Simulation summary

CsRb2Mg3H9 [R3m, #160] was studied in PBEsol, where its static dielectric constant equals 8. Within PET-MAD-S 1.6 (machine-learned potential), K2Al2Po3Te [Fmm2, #42] is found to have a volume of 34 Å³ per atom. La2AuAg3 [Pmm2, #25] (P = 2 GPa) was studied in PET-OMat-S (machine-learned potential) (remark: without LO-TO splitting), where its highest zone-center phonon equals 162 cm⁻¹. Within r²SCAN+SOC, Y4Ir3Pd [P4/mmm, #123] is found to have a calculated band gap of 0.0 eV. ScGaAl2N4 [Cmmm] (-1.5% uniaxial strain along [100]) was studied in PBEsol, where its lowest optical phonon at the zone centre (negative if imaginary) equals 191.0 cm⁻¹. TaNb5S6 [P-31m] was studied in PBEsol, where its lowest optical phonon at the zone centre (negative if imaginary) equals 113.2 cm⁻¹. NaC2Se2 [C2/m] was studied in PBEsol, where its calculated band gap equals 0.8 eV. Within PBEsol+D3(BJ), paraelectric barium aluminum oxide (+1.5% strain applied along the [0001] axis) is found to have a calculated band gap of 4.0 eV. In experiments on unstrained BaAl2O4 (P63), the band gap is 5.8 eV (approximate). Within r2SCAN, Sr3Ca3Pt3Ag2Au [C2, #5] (+1.2% equibiaxial strain in (100)) (remark: without LO-TO splitting) is found to have a highest zone-center phonon of 178 cm⁻¹. Within PET-OMAD-S (machine-learned potential), BaNa2La [P4/mmm] (remark: without LO-TO splitting) is found to have a highest zone-center phonon of 131 cm⁻¹. TiWGeSi3 [C2, #5] was studied in PBEsol (remark: without LO-TO splitting), where its highest zone-center phonon equals 428 cm⁻¹. Within PBEsol, Ca2Cu2AsSb [P-6m2, #187] (+1.2% equibiaxial strain in (10-10)) (remark: without LO-TO splitting) is found to have a highest zone-center phonon of 239 cm⁻¹. Sb2Se2Te [R3m] (-1% uniaxial strain along [0001]) was studied in optB86b-vdW, where its volume equals 29 Å³ per atom. In experiments on unstrained Sb2Se2Te (R3m), the volume is 28.79 Å³/atom (diffraction). Within GFN1-xTB (tight binding), In2Ga4AlN7 [Imm2] is found to have a bulk modulus of 93 GPa. Within LDA, Ni3Sn2Pb [R32, #155] is found to have a density of states within about 0.4 eV of the Fermi level of 0.513 states/eV per atom. Within PBEsol+DMFT, V2H (divanadium hydride) [I41/amd, #141] is found to have a largest lasting moment of a d shell in the paramagnet of 0.185 μB, a largest instantaneous moment of a d shell of 1.852 μB and a mass enhancement of the quasiparticles of 1.280. AgTi4 [I4/mmm, #139] (+4.5% [100]/[001] shear strain) was studied in LDA, where its density of states within about 0.2 eV of the Fermi level equals 1.185 states/eV per atom, its energy relative to the unstrained cell equals 6.779 meV/atom and its shear stress equals 3.036 GPa. Within MACE-MPA-0 (machine-learned potential), Ba2PtCu [Amm2, #38] is found to have a bulk modulus of 30 GPa. Within r2SCAN, Zr3HfCN3 [P4mm] is found to have a density of 8.617 g/cm³, a mean distance to the nearest neighbour of 2.278 Å, a lattice constant a of 3.253 Å, a lattice constant c of 9.216 Å and a mean distance from the Zr site to its 6 nearest neighbours of 2.305 Å. VPd2Cu [I4/mmm, #139] was studied in PBEsol, where its magnetic moment equals 0.0 μB per atom. Within HSE06, Hg2Mg2S3Se [Pmm2, #25] (at the lattice parameters of Cd2Mg2S3Se) is found to have a calculated smallest direct gap of 1.768 eV. Within r2SCAN, zinc-blende beryllium selenide is found to have a lattice constant a of 5.167 Å, a density of 4.236 g/cm³, a mean distance to the nearest neighbour of 2.237 Å, a shortest distance from Se to its first shell of neighbours of 2.237 Å and a longest distance from Se to its first shell of neighbours of 2.237 Å. Measurements on it find a = 5.139 Å (sphalerite, 298 K) and a density of 4.315 g/cm³ (sphalerite). Within MS2, KBiTe2 [R3m] is found to have a calculated band gap of 1.1 eV. Within MACE-MPA-0 (machine-learned potential), Ti2AlN [P63/mmc, #194] (+1% strain applied along the [1-100] axis) is found to have a lowest optical phonon at the zone centre (negative if imaginary) of 101.1 cm⁻¹.